DFT results

1. TaNiB (space group Cmcm), at 4 GPa: PBEsol V/N 10.7 Å³ per atom
2. titanium aluminum carbide 312 (space group P63/mmc), -2% (11-20) biaxial strain: r²SCAN+D3(BJ) V/N 12.1 Å³ per atom
3. Nb2TaSiGe5 (space group C2), +1.2% biaxial strain in the (001) plane: HSE06 V/N 16.0 Å³ per atom
4. GeH3Cl (space group Cmc21), +1% biaxial strain in the (001) plane: rVV10 V/N 15.6 Å³ per atom
5. LiCuIn2Se2S2 (space group C2): r2SCAN V/N 23.6 Å³ per atom
6. Sn3Pb3Se5Te (space group P3m1): SCAN+rVV10 V/N 29.0 Å³ per atom
7. LaZnAlGaGe (space group P4mm): PBEsol V/N 19.5 Å³ per atom
8. PdCu2Te6 (space group P-31m): PBEsol V/N 23.1 Å³ per atom
9. Mg3Pb4S7 (space group R-3m), at 1.5 GPa: PET-MAD-S 1.6 (machine-learned potential) V/N 22.2 Å³ per atom
10. MgLa2CoC (space group P4/mmm), at 4 GPa: PBEsol V/N 20.1 Å³ per atom
11. Se2S (space group P21), at 4 GPa: LDA (remark: doubtful) V/N 20.7 Å³ per atom
12. Ca2LaBiO6 (space group R-3): MACE-MPA-0+D3(BJ) (machine-learned potential) V/N 15.4 Å³ per atom
13. HgCd4S2Te3 (space group R3m): Stillinger-Weber (force field) V/N 30.0 Å³ per atom
14. C5H10N2O6 (space group P21), at 8 GPa: rVV10 (remark: doubtful: the cell isn't fully relaxed) V/N 7.1 Å³ per atom [experiment: C5H10N2O6 (P21) at ambient pressure: volume = 9.01 Å³/atom (80 K, diffraction)]
15. V3RhGaTe8 (space group R3m): SevenNet-0 (machine-learned potential) V/N 26.0 Å³ per atom
16. Ru6Zn5P (space group Immm): PET-OMat-S (machine-learned potential) V/N 13.6 Å³ per atom
17. CH4N2Te (space group P21/c): r²SCAN+D3(BJ) V/N 14.3 Å³ per atom
18. Sc2Hf5ZrN8 (space group I4/mmm), -3% (110) biaxial strain: r2SCAN V/N 11.0 Å³ per atom
19. Fe3Se3S (space group R-3m): SevenNet-0 (machine-learned potential) V/N 17.4 Å³ per atom
20. Mg2BeCd3Te6 (space group P3m1): PBEsol V/N 31.9 Å³ per atom
21. LiUO3 (space group R-3c): r²SCANh V/N 12.7 Å³ per atom
22. NbN (space group Fm-3m), at 1.5 GPa: r2SCAN V/N 10.7 Å³ per atom [experiment: NbN (Fm-3m) at ambient pressure: volume = 10.52 Å³/atom (diffraction)]
23. VGaO3 (space group R3c): r2SCAN V/N 10.0 Å³ per atom
24. Na6CrS4 (space group P63mc), magnetic ordering: ferromagnetic: PBEsol V/N 21.5 Å³ per atom
25. TaCo3Al2 (space group P4/mmm): PBEsol V/N 12.0 Å³ per atom
26. Zn8S5Se2Te (space group P3m1), +0.75% (0001) biaxial strain: PBEsol V/N 21.2 Å³ per atom
27. tetragonal scheelite bismuth vanadate, -1% strain applied along the [001] axis: PBEsol V/N 12.5 Å³ per atom [experiment: unstrained BiVO4 (Pbcn): volume = 13.44 Å³/atom (diffraction)]
28. Cu7Ag2 (space group P-31m): PBEsol V/N 12.6 Å³ per atom
29. ErNiGa5 (space group P4/mmm): PBEsol V/N 16.5 Å³ per atom
30. NaBaZrNbO6 (space group F-43m): MACE-MPA-0 (machine-learned potential) V/N 14.2 Å³ per atom
31. Ti2MoCu (space group Fm-3m): OFR2 V/N 14.7 Å³ per atom
32. PbCd3SSe3 (space group P3m1): HSE06 V/N 30.4 Å³ per atom